First-principles data

r2SCAN predicts that RbIBr2 (R-3m) has a volume of 54.7 Å³/atom.

WC predicts that TiCo5S6 (P-31m) has a density of states within about 0.4 eV of the Fermi level of 0.869 states/eV per atom.

r2SCAN+rVV10 predicts that Sc2Ni2Pb (Immm) has an energy of formation of -0.44 eV/atom.

PBEsol+SOC predicts that Co7Ge (Fm-3m) has a net moment of 1.23 μB/atom.

r2SCAN+D3(BJ)-ATM predicts that CaTi2O4-type MgAl2O4 (ε_[001] = +1%, uniaxial) has an energy relative to the unstrained cell of 0.986 meV/atom and a uniaxial stress, positive in tension of 3.702 GPa.

HSE06 gives PbSn4SeTe4 (I4mm) (+3% biaxial strain in the (100) plane) a calculated smallest direct gap of 0.540 eV.

PET-OMAD-S (machine-learned potential) predicts that ordered Cs0.25Rb0.25K0.5CdAs (C2/m) has an energy of formation of -0.39 eV/atom.

HSE06 predicts that WPt (Amm2) has a lowest optical phonon at the zone centre (negative if imaginary) of 118.8 cm⁻¹.

PBEsol gives Na2Li2ZrO4 (C2/m) a static permittivity of 11.4.

SevenNet-0 (machine-learned potential) predicts that In2SbGaAlAs5 (Cm) has a volume of 27.7 Å³/atom.

r2SCAN gives Mg3BN3 (P63/m) (at 9 GPa) a volume of 9.5 Å³/atom. In experiments on Mg3BN3 (P63/mmc) at ambient pressure, the volume is 12.46 Å³/atom (diffraction).

r2SCAN gives Cs2AuI (P4/mmm) an energy of formation of -1.12 eV/atom.